{"formula": "Zn2SeTe", "sg": "R3m", "case": "R3m order with 25% unlike pairs", "xc": "hybrid DFT (HSE06)", "volume [Å³ per atom]": 26.0}
{"formula": "InV4NiSe8", "sg": "F-43m", "xc": "DFT (PBEsol)", "volume [Å³ per atom]": 19.7}
{"formula": "A15 Cr3Pt", "case": "under 5 GPa pressure", "xc": "DFT (r2SCAN)", "volume [Å³ per atom]": 12.2, "measured": "Cr3Pt (Pm-3n) at ambient pressure: volume 13.03 Å³/atom (diffraction)"}
{"formula": "Co3Cu5", "sg": "Pmm2", "xc": "SevenNet-0 (machine-learned potential)", "volume [Å³ per atom]": 11.5}